crystal & space group & system & functional & remark & result & measured \\
\hline
Ag2SrSe2 & No. 139 & - & PET-OMAD-S+D3(BJ) (machine-learned potential) & - & shear modulus (Hill average) 26.70 GPa; Young's modulus (Hill average) 69.58 GPa; elastic constant C11 92.28 GPa; elastic constant C12 46.26 GPa; elastic constant C13 37.82 GPa; elastic constant C33 102.3 GPa & - \\
ordered Ba0.5Sr0.5CaSn & No. 31 & - & CAM-B3LYP+SOC & - & transverse speed of sound in a polycrystal 2.353 km/s; elastic Debye temperature 233.3 K & - \\
ordered YHf0.5Ti1.5Ir2 & No. 21 & +1.6% uniaxial strain along [100], other dimensions held & DFT (r2SCAN) & - & lowest optical phonon at the zone centre (negative if imaginary) 62.86 cm⁻¹ & - \\
InNb6Mo & No. 200 & - & DFT-PBEsol & - & longitudinal speed of sound in a polycrystal 5.604 km/s; transverse speed of sound in a polycrystal 2.821 km/s; elastic Debye temperature 361.7 K & - \\
SnCuYSe2S & No. 9 & +1.2% biaxial strain in the (100) plane & r²SCAN+rVV10 & - & energy relative to the unstrained cell 2.031 meV/atom; mean in-plane stress, positive in tension 1.127 GPa & - \\
PbTiCa2O6 & No. 225 & - & DFT (LDA) & - & hole mass (harmonic mean over directions) 1.127 m_e & - \\
ordered Cd0.5Hg0.25Zn0.25Te & No. 8 & - & WC & - & hole mass (harmonic mean over directions) 0.091 m_e & - \\
AuKC2 & No. 131 & -2.4% biaxial strain in the (001) plane & WC & - & energy relative to the unstrained cell 22.71 meV/atom; mean in-plane stress, positive in tension -6.367 GPa & - \\
La4Se3O4 & Amm2 & -2.4% biaxial strain in the (010) plane, other dimensions held & HISS & - & calculated band gap 2.16 eV & unstrained La4Se3O4 (Amm2): band gap = 1.89 eV (diffuse reflectance) \\
TlRb5C2O6F2 & No. 6 & - & SevenNet-0 (machine-learned potential) & - & formation energy -1.88 eV per atom & - \\
TaNb3AsBi3 & No. 25 & +1.2% uniaxial strain along [010] & hybrid DFT (HSE06) & - & volume 21.3 Å³ per atom & - \\
BaCaBiF & P4/nmm & - & BEEF-vdW & - & lowest optical phonon at the zone centre (negative if imaginary) 36.53 cm⁻¹ & - \\
InSi & No. 63 & - & DFT (r2SCAN) & doubtful & mean Fermi velocity 10.60 10⁵ m/s & - \\
FeTlB2O6 & No. 148 & - & DFT-PBEsol & not the ground state & elastic constant C33 171.0 GPa; elastic constant C44 53.58 GPa; largest spin moment on one atom 3.945 μB; Poisson's ratio (Hill average) 0.321; longitudinal speed of sound in a polycrystal 6.225 km/s; transverse speed of sound in a polycrystal 3.195 km/s & - \\
AlRhTa & No. 74 & on the lattice of TaCuAl & DFT (r2SCAN) & - & mean distance to the nearest neighbour 2.601 Å; mean distance from the Rh site to its 6 nearest neighbours 2.466 Å & - \\
Pt5PdGe3 & No. 38 & - & DFT (r2SCAN) & - & mean distance from Pd to its 10 nearest neighbours 2.813 Å & - \\
Rb2CsP & No. 225 & - & HSE12s & - & bulk modulus 16 GPa & - \\
Nb4PdAg & Cmmm & - & DFT (LDA) & - & calculated band gap 0.00 eV & - \\
ordered In0.5Al0.5P0.5As0.5 & No. 115 & - & PET-OMAD-S (machine-learned potential) & - & volume 24.1 Å³ per atom & - \\
In3Bi2 & P-3m1 & on the lattice of In3Sb2 & DFT-PBEsol & without LO-TO splitting & highest zone-center phonon 111 cm⁻¹ & - \\
CsBeBrCl2 & Cc & +2.4% uniaxial strain along [100] & r²SCAN+D3(BJ) & - & lowest optical phonon at the zone centre (negative if imaginary) 36.35 cm⁻¹; mean electronic relative permittivity 2.654; long-wavelength refractive index (mean over directions) 1.629 & - \\
NiCdC2O6 & No. 148 & +1% biaxial strain in the (0001) plane & sX-LDA & - & magnetic moment 0.20 μB per atom & - \\
WNbS4 & No. 10 & - & RPA@r²SCAN & doubtful: the cell and its end members may not have kept one structure & energy of mixing from NbS2 and WS2 in the R-3m structure 7.515 meV/atom & - \\
Ni6TaHf & No. 187 & - & r²SCAN+rVV10 & - & density of states within about 0.2 eV of the Fermi level 0.424 states/eV per atom & - \\